Computed values

[GFN1-xTB (tight binding)] In7AlN8 (Pm), +1% equibiaxial strain in (001): volume = 16.9 Å³ per atom
[PBE] PbTiO2Se (Pmm2): electron effective mass = 0.21 electron masses
[LDA] Cd3S2Se (Cm), -1.5% equibiaxial strain in (100): electron effective mass = 0.08 electron masses
[GFN1-xTB (tight binding)] 2H-indium monoarsenide, +2.4% biaxial (11-20) strain at constant perpendicular cell length: energy relative to the unstrained cell = 11.47 meV/atom, mean in-plane stress, positive in tension = 2.574 GPa
[rigid-ion Morse (force field)] Mg2TiSiO6 (R3), ε = +3% along [0001], all other strain components zero: lowest optical phonon at the zone centre (negative if imaginary) = 174.6 cm⁻¹
[HSE06@PBE] K2GeF6 (P-3m1), +0.5% uniaxial strain along [0001]: calculated band gap = 8.45 eV
[LDA] carbon dioxide (CO2) (C2): calculated band gap = 7.61 eV
[PBEsol+SOC] yttrium monochloride (YCl), two-dimensional (2D) nanosheet, isotropic in-plane strain of +2.4%: density of states within about 0.2 eV of the Fermi level = 1.786 states/eV per atom
[rVV10] Pb2SnI6 (P-3m1): bulk modulus = 18 GPa
[PBEsol] LaSc2BiO6 (R32): hole mass (harmonic mean over directions) = 3.031 m_e
[PET-OMat-S (machine-learned potential)] Cu4Al3 (C2/m): volume = 13.2 Å³ per atom
[r2SCAN] SnGeBi4Te8, sheet (remark: doubtful: it includes the strain energy of another functional's geometry): formation energy = -0.22 eV per atom
[PET-MAD-S 1.6 (machine-learned potential)] NaCsGeF6 (F-43m): longitudinal speed of sound in a polycrystal = 3.436 km/s, transverse speed of sound in a polycrystal = 1.718 km/s, elastic Debye temperature = 223.4 K
[SevenNet-l3i5+D3(BJ) (machine-learned potential)] brookite (titanium(IV) oxide), applied [010]–[001] shear of +1.8%: energy relative to the unstrained cell = 0.764 meV/atom, shear stress = 1.259 GPa
[r²SCAN+D4] 4H-ZnS (P63mc), +4.5% shear strain between [11-20] and [1-100]: energy relative to the unstrained cell = 4.243 meV/atom, shear stress = 1.560 GPa
[GFN1-xTB (tight binding)] corundum-type gallium sesquioxide, +1% axial strain in the [0001] direction: volume = 10.5 Å³ per atom; vs measured: unstrained Ga2O3 (C2/m): volume = 10.44 Å³/atom (273 K, diffraction)
[PBEsol] HfZrNb2O8 (Amm2), -1% equibiaxial strain in (001): energy relative to the unstrained cell = 4.304 meV/atom, mean in-plane stress, positive in tension = -6.223 GPa
[PBEsol] chalcopyrite copper thiogallate, +2.4% equibiaxial strain in (100): volume = 18.9 Å³ per atom; vs measured: unstrained CuGaS2 (I-42d): volume = 18.75 Å³/atom (diffraction)
[PBEsol] bismuth oxyselenide (Bi2O2Se) (I4/mmm), +1.6% biaxial (001) strain at constant perpendicular cell length (remark: without LO-TO splitting): highest zone-center phonon = 411 cm⁻¹
[mBJ] Zn2SeTe (P3m1): electron effective mass = 0.20 electron masses
[PBEsol] TiIrAl2 (I4/mmm) (remark: doubtful: it includes the strain energy of another functional's geometry): formation energy = -0.60 eV per atom
[SevenNet-l3i5 (machine-learned potential)] Sn2CSe6 (C222) (remark: doubtful: it relaxed to a cell whose proportions differ from the given one's by over 8%): lowest optical phonon at the zone centre (negative if imaginary) = -29.75 cm⁻¹
[PBEsol] Mg5Zn2O7 (C2/m), +3% biaxial (100) strain at constant perpendicular cell length: electron effective mass = 0.26 electron masses
[LDA] gamma-gallium monoselenide: volume = 23.5 Å³ per atom; vs measured: GaSe (P63/mmc): volume = 24.13 Å³/atom (diffraction)